Computed values

compound & symmetry & case & experiment & method & remark & result \\
\hline
Hf5NbN6 & P-3m1 & - & - & WC & - & D(E) averaged from about 0.4 eV below to about 0.4 eV above E$_F$ 0.318 states/eV per atom \\
L1₀-ordered AgAu & - & -1% uniaxial strain along [100] & - & r2SCAN & - & D(E) averaged from about 0.2 eV below to about 0.2 eV above E$_F$ 0.272 states/eV per atom; Fermi-surface average of v$_F$ 13.02 10⁵ m/s; strain energy 0.044 meV/atom; σ$_{uniaxial}$ (tensile > 0) -0.408 GPa \\
ferroelectric lithium metatantalate & R3c, rhombohedral & - & C44 = 94 GPa (trigonal, single crystal, constant electric field), Poisson's ratio = 0.207 (trigonal, 298 K, Hill average of measured adiabatic single-crystal elastic constants), longitudinal speed of sound = 6.2 km/s (single crystal), transverse speed of sound = 3.514 km/s (trigonal, 298 K, Hill average of measured adiabatic single-crystal elastic constants), Debye temperature = 452 K (single crystal, diffraction) & r2SCAN & - & C$_{44}$ 95.62 GPa; Poisson's ratio (Voigt–Reuss–Hill average) 0.218; longitudinal sound velocity v$_l$ (polycrystalline) 5.880 km s⁻¹; transverse sound velocity v$_t$ of the polycrystalline aggregate 3.532 km s⁻¹; Debye temperature from elastic wave velocities 531.0 K \\
monoclinic Ni$_3$In$_2$Bi$_2$ & C2/m, monoclinic & +2.4% biaxial strain in the (010) plane & - & PBEsol & - & D(E) averaged from about 0.2 eV below to about 0.2 eV above E$_F$ 0.477 states/eV per atom; strain energy 5.276 meV/atom; mean in-plane stress (negative in compression) 1.779 GPa \\
tetragonal Sn$_2$SbTaO$_6$ & I4/m, tetragonal & - & - & SevenNet-0 (machine-learned potential) & without LO-TO splitting & maximum zone-center phonon frequency (no LO-TO splitting) 695 cm-1 \\
hexagonal Li$_6$CoPb$_2$ & P$\bar{6}$2m, hexagonal & - & - & PET-OMat-S (machine-learned potential) & - & G$_{VRH}$ 14.11 GPa; isotropic Young's modulus in the Voigt–Reuss–Hill (VRH) scheme 37.03 GPa; C$_{11}$ 54.16 GPa; C$_{12}$ 22.20 GPa; C$_{13}$ 2.55 GPa; C$_{33}$ 148.3 GPa \\
hexagonal manganese monoantimonide (MnSb) & P6$_3$/mmc, hexagonal & - & density = 6.71 g/cm³ (hexagonal), a = 4.15, c = 5.78 Å (NiAs type) & PBEsol & - & mass density 7.810 g/cm³; ⟨d$_{NN}$⟩ 2.676 Å; cell parameter a 3.990 Å; lattice parameter c 5.451 Å; mean Sb-site bond distance (CN = 6) 2.676 Å \\
tetragonal Ni$_2$NH & P$\bar{4}$m2, tetragonal & at 4 GPa & - & PET-MAD-S 1.6 (machine-learned potential) & - & volume 8.2 Å³ per atom \\
hexagonal ReAsF & P$\bar{6}$m2, hexagonal & - & - & PBE+D3(BJ) & - & lowest zone-center optical phonon frequency (negative if imaginary) -272.8 cm-1 \\
HgZnI4 & - & sheet & - & LDA & - & mean in-plane stiffness (2D Young's modulus) 26.22 N/m \\
cubic Cu$_2$WO$_4$ & Fd$\bar{3}$m, cubic & - & Cu2WO4 (P1): band gap = 1.97 eV (powder, diffuse reflectance) & r2SCAN & - & computed electronic band gap 1.20 eV \\
Ba2ZrSnO6 & P4/mmm & - & - & WC & doubtful: it includes the strain energy of another functional's geometry & heat of formation -2.80 eV atom⁻¹ \\
monoclinic ordered In$_{0.5}$Ga$_{0.5}$As$_{0.5}$P$_{0.5}$ & Cm, monoclinic & -3% biaxial strain in the (010) plane & - & SCAN & - & computed direct band gap 0.463 eV \\
BaLa2CoO5 & P4/mbm & - & - & r2SCAN & - & maximum spin magnetic moment on a single atom 2.580 Bohr magnetons \\
monoclinic iron dichloride (FeCl$_2$) & C2/m, monoclinic & - & - & LDA & not the ground state; doubtful & D(E) averaged from about 0.4 eV below to about 0.4 eV above E$_F$ 1.087 states/eV per atom \\
Rb4HCl3 & P4/mmm & - & - & PBEsol+D3 & - & lowest zone-center optical phonon frequency (negative if imaginary) 25.26 cm-1 \\
indium sesquitelluride (In$_2$Te$_3$) & - & atomically thin sheet & - & PBEsol & - & conduction band minimum below the vacuum level 4.21 eV \\
hexagonal Zn$_2$FeGaO$_5$ & P6$_3$/mmc, hexagonal & - & - & PBE+U & - & heat of formation -1.81 eV atom⁻¹ \\
rhombohedral chromic sulfide (Cr$_2$S$_3$) & R$\bar{3}$, rhombohedral & on the lattice of Cr2Se3 & - & r2SCAN & - & net magnetization 1.20 μB per atom \\
orthorhombic ordered CdS$_{0.6}$Se$_{0.2}$Te$_{0.2}$ & Imm2, orthorhombic & - & - & PET-MAD-S 1.6 (machine-learned potential) & - & volume 27.8 Å³ per atom \\
trigonal TiNbS$_3$Se & P3m1, trigonal & - & - & optB88-vdW & - & D(E) averaged from about 0.4 eV below to about 0.4 eV above E$_F$ 0.582 states/eV per atom \\
Fe3Co2Pd & Cmmm & - & - & PET-OMat-S (machine-learned potential) & - & lowest zone-center optical phonon frequency (negative if imaginary) 88.94 cm-1 \\
Ba2ZrTiO6 & I4mm & on the lattice of Pb2ZrTiO6 & unstrained Ba2ZrTiO6 (alloy, Pm-3m): band gap = 3.3 eV (diffuse reflectance) & WC & - & computed electronic band gap 2.33 eV \\
BaSc2TiO6 & Imm2 & - & - & PBEsol & - & volume 12.6 Å³ per atom \\
cubic perovskite lead metastannate & - & - & - & PBEsol & doubtful & reciprocal of the direction-averaged inverse hole effective mass 1.414 mₑ \\
tetragonal SnCdSe$_2$ & P4/mmm, tetragonal & - & - & PBE & doubtful & Fermi-surface average of v$_F$ 6.694 10⁵ m/s \\
orthorhombic ordered Rb$_{0.5}$Li$_{0.5}$TaO$_3$ & Pmm2, orthorhombic & - & - & optB88-vdW & doubtful & reciprocal of the direction-averaged inverse hole effective mass 1.718 mₑ \\
Ta4MoC5 & R-3m & +1.5% biaxial strain in the (10-10) plane, other dimensions held & - & PBEsol & - & D(E) averaged from about 0.2 eV below to about 0.2 eV above E$_F$ 0.370 states/eV per atom; strain energy 11.67 meV/atom; mean in-plane stress (negative in compression) 11.62 GPa \\
Mo3ReS6Se2 & P3m1 & - & - & vdW-DF & doubtful: it includes the strain energy of another functional's geometry & heat of formation -0.65 eV atom⁻¹ \\
monoclinic FeCo$_2$NiB$_4$ & Pm, monoclinic & -1% biaxial strain in the (010) plane & - & LDA & - & first-shell Co bond distance (max.) 2.126 Å; strain perpendicular to the (010) plane 0.979 % \\
cubic TaCo$_2$ & Fd$\bar{3}$m, cubic & +1% biaxial strain in the (111) plane & - & PBEsol & - & D(E) averaged from about 0.2 eV below to about 0.2 eV above E$_F$ 1.366 states/eV per atom; spin polarization near the Fermi level -21.53 %; maximum spin magnetic moment on a single atom 0.431 Bohr magnetons; strain energy 3.315 meV/atom \\
zinc-blende GaN & F-43m & +2.25% uniaxial strain along [111] & unstrained GaN (zinc-blende, F-43m): band gap = 3.27 eV (approximate value) & HSE06@PBE & - & computed electronic band gap 2.56 eV \\